Computed values

When MnCoGa in I4mm, no. 107 is calculated with PET-OMat-S (machine-learned potential), the ΔE_f is -0.2 eV atom⁻¹.
When Lu₂Pt₂O₇ in Fd-3m, no. 227 is calculated with MACE-MPA-0 (machine-learned potential), the ΔE_f is -2.2 eV atom⁻¹.
When Hf₄NbN₄ in I4/m, no. 87 is calculated with PET-MAD-S 1.6 (machine-learned potential), the C44 is 109.2 GPa, the ν_VRH is 0.255, the aggregate compressional wave velocity V_P is 5.522 km/s, the transverse acoustic velocity v_T in polycrystalline form is 3.166 km/s and the Debye temperature from elastic wave velocities is 450.0 K.
When unstrained GaSe (phase not stated) is measured, the electron mass is 0.5 m_e (in the basal plane, indirect-gap conduction band minimum). We ran r2SCAN+D3(BJ) on 4H-GaSe (+1.5% shear strain between [1-100] and [11-20]) and found that its CBM effective mass is 0.14 m_0.
Experiment gives unstrained RuO2 (P42/mnm) a volume of 10.45 Å³/atom (diffraction). When RuO₂ in P4₂/mnm, no. 136 (+1% biaxial strain in the (110) plane) is calculated with AM05, the mean atomic volume is 10 Å³/atom.
We ran HSE on Mg4Pt3In in P4/mmm (remark: doubtful: it includes the strain energy of another functional's geometry) and found that its ΔE_f is -0.8 eV atom⁻¹.
When Hf₂TiNi₄Ge₄ in Immm, no. 71 is calculated with HSE, the DOS within ~0.4 eV of E_F is 0.264 states/eV per atom.
We ran r²SCAN on Sc₃CoGa₃Ge₂ in P-62m, no. 189 and found that its C33 is 207.6 GPa, its C44 is 95.03 GPa, its ν_VRH is 0.211, its aggregate compressional wave velocity V_P is 5.860 km/s, its transverse acoustic velocity v_T in polycrystalline form is 3.546 km/s and its Debye temperature from elastic wave velocities is 456.9 K.
We ran GGA-PBEsol on Fe₅PtPdNi in Amm2, no. 38 (-0.5% biaxial strain in the (001) plane) and found that its DOS within ~0.2 eV of E_F is 0.913 states/eV per atom, its spin polarisation of the electronic states near the Fermi level is -47.82 %, its largest local magnetic moment (spin contribution) is 2.657 Bohr magnetons, its elastic strain energy is 0.429 meV/atom and its mean in-plane normal stress in the tension-positive convention is -0.918 GPa.
When TaSb in P213 (on the lattice of ScSb) is calculated with GGA-PBEsol, the DOS within ~0.2 eV of E_F is 0.911 states/eV per atom.
We ran r²SCAN on MnPt₁₄Sn in P4/mmm, no. 123 and found that its DOS within ~0.4 eV of E_F is 1.005 states/eV per atom, its spin polarisation of the electronic states near the Fermi level is 1.58 % and its largest local magnetic moment (spin contribution) is 4.199 Bohr magnetons.
We ran EAM (force field) on AgCu8 in R-3 and found that its G_VRH is 20.78 GPa, its Young's modulus E in the Hill approximation is 58.81 GPa, its structural energy difference relative to the I4/mmm form is 13.85 meV/atom, its ν_VRH is 0.415, its aggregate compressional wave velocity V_P is 3.976 km/s and its transverse acoustic velocity v_T in polycrystalline form is 1.515 km/s.
When VPd₆In in P4/mmm, no. 123 (at 10 GPa) is calculated with HSE, the magnetic moment per atom is 0.1 μB per atom.
We ran PET-OMAD-S (machine-learned potential) on LiVSe₂ in R3m, no. 160 and found that its G_VRH is 45.61 GPa, its Young's modulus E in the Hill approximation is 112.0 GPa, its C11 is 150.0 GPa, its C12 is 42.88 GPa, its C13 is 30.22 GPa and its C33 is 117.0 GPa.
When unstrained MnCo2Ge (L21 Heusler, Fm-3m) is measured, the band gap is 0 eV (metallic, no gap). We ran rVV10 on Heusler MnCo₂Ge (+1% biaxial strain in the (111) plane) and found that its calculated E_gap is 0.0 eV.
We ran r²SCAN on Ba₂Sr₂Zn in I4/mmm, no. 139 and found that its mean atomic volume is 49 Å³/atom.
We ran r²SCAN on AgAuNiSn in P3m1, no. 156 (at 5 GPa) and found that its mean atomic volume is 17 Å³/atom.
We ran DFT-LDA on Sn3S3Se2Te in P3m1 (+1.6% biaxial strain in the (0001) plane) (remark: doubtful: the average over energy may be far from the value at the Fermi level itself, and can even change the other way) and found that its DOS within ~0.2 eV of E_F is 0.149 states/eV per atom.
We ran PBEsol+DMFT on TiCu₂Al in Pm-3m, no. 221 and found that its long-time d-shell moment in the paramagnet (maximum over sites) is 0.877 Bohr magnetons, its maximum instantaneous local moment of a d shell is 1.801 Bohr magnetons and its quasiparticle mass renormalization is 1.527.
We ran AM05 on Ge₂Si₁₁C in Imm2, no. 44 (+2.4% biaxial strain in the (100) plane) and found that its DOS within ~0.4 eV of E_F is 0.073 states/eV per atom.
When BaCaScNbO₆ in R3, no. 146 (on the lattice of BaSrScNbO6) is calculated with GGA-PBEsol (remark: doubtful: this method may have relaxed the cell to another structure than the given one), the CBM effective mass is 0.80 m_0.
When Nb2Ta3Mo4 in P-3m1 is calculated with MACE-MPA-0 (machine-learned potential), the C44 is 109.6 GPa, the ν_VRH is 0.363, the aggregate compressional wave velocity V_P is 5.448 km/s, the transverse acoustic velocity v_T in polycrystalline form is 2.525 km/s and the Debye temperature from elastic wave velocities is 329.5 K.
We ran GGA-PBEsol on V₁₁Mn in Immm, no. 71 and found that its bulk elastic modulus is 206 GPa.
We ran GGA-PBEsol on ordered In₀.₂₅Al₀.₇₅N in Pm, no. 6 (remark: without LO-TO splitting) and found that its ω_max(Γ) is 770 cm^-1.
When ordered Mg₀.₅Cd₀.₅S in P-4m2, no. 115 is calculated with r²SCAN, the Debye temperature from elastic wave velocities is 271.2 K.
We ran RPA@r2SCAN on W₄GaGeC₂ in P-6m2, no. 187 and found that its ΔE_f is 0.1 eV atom⁻¹.
When Mo2IrO6 in P-3m1 (at 10 GPa) is calculated with OFR2 (remark: not the ground state), the DOS within ~0.2 eV of E_F is 0.249 states/eV per atom, the spin polarisation of the electronic states near the Fermi level is -35.46 % and the largest local magnetic moment (spin contribution) is 1.696 Bohr magnetons.
When Sr₂Mo₂CP₂ in C2/m, no. 12 (+2% biaxial strain in the (100) plane) is calculated with r²SCAN, the mean atomic volume is 21 Å³/atom.
When Sr2TeSeV4O16 in C2/m (+1% uniaxial strain along [100]) is calculated with MACE-MPA-0+D3(BJ) (machine-learned potential), the elastic strain energy is 0.231 meV/atom and the axial stress under uniaxial loading (tensile positive) is 0.483 GPa.
We ran GGA-PBEsol on NbNi₈ in I4/mmm, no. 139 (+1.5% biaxial strain in the (100) plane) and found that its magnetic moment per atom is 0.1 μB per atom.
We ran GGA-PBEsol on Hf₃CdHg₂Ga₆ in C2/m, no. 12 (at 3 GPa) and found that its mean atomic volume is 17 Å³/atom.
We ran GGA-PBEsol on CoCu₅Al in I4mm, no. 107 and found that its ΔE_f is 0.0 eV atom⁻¹.